Q: What does DFT-PBEsol give for Ni3Sb (No. 194) (at 10 GPa)?
A: The density of states N(E) averaged over approximately EF ± 0.2 eV is 0.720 states/eV per atom.

Q: What does DFT-HSE06 give for GdCoGe3 (I4mm) (on the lattice of LaCoGe3)?
A: The density of states N(E) averaged over approximately EF ± 0.2 eV is 0.256 states/eV per atom, the spin polarization near the Fermi level is -7.62 % and the maximum local spin moment is 7.123 μB.

Q: What does DFT-r2SCAN give for CrFe2S4 (No. 8) (remark: doubtful: the cells may be in different spin or electronic states, so their differences needn't come from the stated change)?
A: The density of states N(E) averaged over approximately EF ± 0.2 eV is 0.396 states/eV per atom.

Task: estimate the LDA+U result for GdRu2Si2 (I4/mmm).
Answer: density of states N(E) averaged over approximately EF ± 0.2 eV 0.494 states/eV per atom, spin polarization near the Fermi level -6.65 % and maximum local spin moment 7.083 μB
Experiment gives it an ordered moment of 6.98 μB (tetragonal ThCr2Si2-type, for Gd, 5 K, neutron powder diffraction).

Q: What does BEEF-vdW give for CrFe2Co (No. 119) (on the lattice of CrFe2Rh) (remark: doubtful)?
A: The density of states N(E) averaged over approximately EF ± 0.2 eV is 1.066 states/eV per atom, the Fermi velocity averaged over the Fermi surface is 2.350 10⁵ m/s, the spin polarization near the Fermi level is -60.98 % and the maximum local spin moment is 2.657 μB.

Q: What does DFT-HSE06 give for Ir7Sn (No. 225) (on the lattice of Ir7Al) (remark: doubtful: the average over energy may be far from the value at the Fermi level itself, and can even change the other way)?
A: The density of states N(E) averaged over approximately EF ± 0.2 eV is 0.465 states/eV per atom.

Q: What does r²SCAN+rVV10 give for Sc5P4S (I4/mmm)?
A: The density of states N(E) averaged over approximately EF ± 0.2 eV is 0.189 states/eV per atom.

Q: What does r²SCAN+rVV10 give for Co7Ag (No. 225)?
A: The density of states N(E) averaged over approximately EF ± 0.2 eV is 0.934 states/eV per atom, the spin polarization near the Fermi level is -68.37 % and the maximum local spin moment is 1.955 μB.

Q: What does DFT-r2SCAN give for CuAu2Sb (No. 47) (remark: doubtful)?
A: The density of states N(E) averaged over approximately EF ± 0.2 eV is 0.357 states/eV per atom and the Fermi velocity averaged over the Fermi surface is 10.09 10⁵ m/s.

Task: estimate the DFT-r2SCAN result for Mn3Ga2Si (No. 65).
Answer: density of states N(E) averaged over approximately EF ± 0.2 eV 0.419 states/eV per atom, spin polarization near the Fermi level -17.94 %, Hill shear modulus 76.74 GPa, Hill-averaged Young's modulus 191.8 GPa, maximum local spin moment 2.799 μB and Poisson's ratio (Hill) 0.249

Task: estimate the DFT (LDA) result for Ge3S2Te4 (No. 156) (at 3 GPa).
Answer: density of states N(E) averaged over approximately EF ± 0.2 eV 0.568 states/eV per atom

Task: estimate the r²SCAN+SOC result for Sc5PdIn4 (No. 123) (remark: doubtful: the average over energy may be far from the value at the Fermi level itself, and can even change the other way).
Answer: density of states N(E) averaged over approximately EF ± 0.2 eV 0.716 states/eV per atom

Task: estimate the DFT (LDA) result for cubic perovskite lanthanum titanium trioxide.
Answer: density of states N(E) averaged over approximately EF ± 0.2 eV 0.407 states/eV per atom

Task: estimate the GAM result for Ti5Se4 (No. 87).
Answer: density of states N(E) averaged over approximately EF ± 0.2 eV 0.719 states/eV per atom

Task: estimate the DFT-HSE06 result for YbPd2Pt (No. 123) (+0.8% biaxial strain in the (001) plane) (remark: doubtful: the average over energy may be far from the value at the Fermi level itself, and can even change the other way).
Answer: density of states N(E) averaged over approximately EF ± 0.2 eV 1.085 states/eV per atom

Q: What does WC give for Zr5Ta (No. 189)?
A: The density of states N(E) averaged over approximately EF ± 0.2 eV is 1.383 states/eV per atom.

Q: What does DFT-PBEsol give for W4Ir2PtAg (No. 25) (+1% biaxial strain in the (001) plane, other dimensions held)?
A: The density of states N(E) averaged over approximately EF ± 0.2 eV is 0.542 states/eV per atom, the strain energy per atom is 6.894 meV atom⁻¹ and the average in-plane stress (σxx + σyy)/2 (tensile > 0) is 7.407 GPa.

Task: estimate the rVV10 result for 3R-TaSe2 (R3m) (at 8 GPa).
Answer: density of states N(E) averaged over approximately EF ± 0.2 eV 0.788 states/eV per atom and Fermi velocity averaged over the Fermi surface 2.873 10⁵ m/s

Task: estimate the DFT-r2SCAN result for LuLi4 (I4/m).
Answer: density of states N(E) averaged over approximately EF ± 0.2 eV 0.584 states/eV per atom, Hill shear modulus 9.95 GPa, Hill-averaged Young's modulus 25.59 GPa, elastic constant C11 34.54 GPa, elastic constant C12 8.34 GPa and elastic constant C13 15.78 GPa

Q: What does DFT-r2SCAN give for A15 vanadium-gallium (no spin)?
A: The density of states N(E) averaged over approximately EF ± 0.2 eV is 1.678 states/eV per atom.

Q: What does optB86b-vdW give for Zr5Zn2C3 (R-3m)?
A: The density of states N(E) averaged over approximately EF ± 0.2 eV is 0.625 states/eV per atom.

Q: What does DFT-r2SCAN give for Cr6Ni3Pt (No. 38) (at 8 GPa)?
A: The density of states N(E) averaged over approximately EF ± 0.2 eV is 1.059 states/eV per atom.

Task: estimate the OFR2 result for Fe6Si (No. 166) (at 5 GPa).
Answer: density of states N(E) averaged over approximately EF ± 0.2 eV 0.833 states/eV per atom, spin polarization near the Fermi level 21.50 % and maximum local spin moment 2.268 μB

Q: What does BEEF-vdW give for Mo3CrAl2C2 (No. 156)?
A: The density of states N(E) averaged over approximately EF ± 0.2 eV is 0.664 states/eV per atom.

Q: What does DFT-r2SCAN give for Ta2Au (C2/m) (on the lattice of V2Au)?
A: The density of states N(E) averaged over approximately EF ± 0.2 eV is 0.687 states/eV per atom, the Hill shear modulus is 69.35 GPa, the Hill-averaged Young's modulus is 196.9 GPa, the Poisson's ratio (Hill) is 0.420, the longitudinal sound velocity vl (polycrystalline) is 4.867 km s⁻¹ and the transverse sound velocity vt of the polycrystalline aggregate is 1.810 km s⁻¹.

Task: estimate the DFT-r2SCAN result for Zr2IrRu3 (R-3m) (+1.5% biaxial strain in the (0001) plane) (remark: doubtful: the average over energy may be far from the value at the Fermi level itself, and can even change the other way).
Answer: density of states N(E) averaged over approximately EF ± 0.2 eV 1.137 states/eV per atom

Q: What does DFT-r2SCAN give for a sheet of ZrTe2?
A: The density of states N(E) averaged over approximately EF ± 0.2 eV is 0.235 states/eV per atom and the in-plane ⟨Y2D⟩ is 47.14 N/m.

Q: What does DFT-r2SCAN give for YCo2B2 (No. 139) (on the lattice of YCo2P2)?
A: The density of states N(E) averaged over approximately EF ± 0.2 eV is 0.692 states/eV per atom.

Task: estimate the DFT-r2SCAN result for Y2Mn3CoSi4 (No. 115).
Answer: density of states N(E) averaged over approximately EF ± 0.2 eV 0.371 states/eV per atom, spin polarization near the Fermi level -4.90 % and maximum local spin moment 3.007 μB

Task: estimate the optB88-vdW result for hcp elemental iron (No. 194) (+3% uniaxial strain along [1-100], other dimensions held).
Answer: density of states N(E) averaged over approximately EF ± 0.2 eV 1.330 states/eV per atom, Fermi velocity averaged over the Fermi surface 3.384 10⁵ m/s, strain energy per atom 14.33 meV atom⁻¹ and uniaxial stress (tension positive) 14.39 GPa

Q: What does DFT-r2SCAN give for CaAu4As2 (No. 166)?
A: The density of states N(E) averaged over approximately EF ± 0.2 eV is 0.150 states/eV per atom.

Q: What does DFT-PBEsol give for WNi3 (No. 194) (+3.6% biaxial strain in the (11-20) plane)?
A: The density of states N(E) averaged over approximately EF ± 0.2 eV is 0.894 states/eV per atom, the strain energy per atom is 40.25 meV atom⁻¹ and the average in-plane stress (σxx + σyy)/2 (tensile > 0) is 15.32 GPa.